Simulation summary

formula  space group  system  functional  remark  mean atomic volume [Å³/atom]  observed
BC8 Si  -  (001)-plane biaxial strain: -2%  SCC-DFTB (tight binding)  -  18.0  unstrained Si (Ia-3): volume = 18.26 Å³/atom (diffraction)
ZnCd3SeTe3  R3m  (10-10)-plane biaxial strain: -2.25%  r2SCAN+D3(BJ)-ATM  -  30.7  -
In4Al2PBi5  P3m1  -  HSE06  -  34.0  -
HfCu2P2  P-3m1  at 2 GPa  PET-MAD-S 1.6 (machine-learned potential)  -  15.0  -
Hf2MgO5  Cmcm  -  r²SCAN  -  13.2  -
ordered PbS0.5Se0.5  I41/amd  at 2 GPa  PBEsol  -  26.2  -
Ge2Si  P-3m1  (0001)-plane biaxial strain: -0.75%  GFN1-xTB (tight binding)  -  23.2  -
In3AlAs3Sb  Pm  -  PET-MAD-S 1.6 (machine-learned potential)  -  28.5  -
Al3BN3P  P3m1  -  PBEsol  -  10.9  -
CaSr5GeO8  Immm  -  PBEsol  -  16.0  -
ZnO  P3m1  -  PBEsol  -  11.8  ZnO (P63mc): volume = 11.90 Å³/atom (293 K, diffraction)
Ti2SiC  P4/mmm  [100] axis strained uniaxially by -0.5%  HSE06  -  13.0  -
HgHfCl6  R-3  +1.5% uniaxial strain along [0001]  r²SCAN  -  25.8  -
BeSrPH  P3m1  -  PBEsol  -  14.7  -
LiScBa2O4  P4/mmm  -  r2SCAN+D3(BJ)-ATM  -  16.8  -
SnAlCuS4  I-4  -  PBEsol  -  21.1  -
InVF3  Pm-3m  (111)-plane biaxial strain: -1%  PBEsol+U  -  14.4  -
ordered PtSe0.25S0.75  I-42m  -  HSE06  -  19.4  -
CaAl2P2  R-3m  -  LDA  -  20.4  -
SrBaI2Cl2  R3m  -  rev-vdW-DF2  -  38.7  -
BiCuS2  I-42d  -  r²SCAN  -  24.2  BiCuS2 (Pnma): volume = 21.85 Å³/atom (diffraction)
MoVAs2  P-3m1  -  SCAN+rVV10  -  15.1  -
H  P63/mmc  at 2 GPa  HSE06+D3  doubtful: two programs disagree under rVV10  7.6  -
Ag3Ti  P63/mmc  -  HSE06  doubtful  17.7  -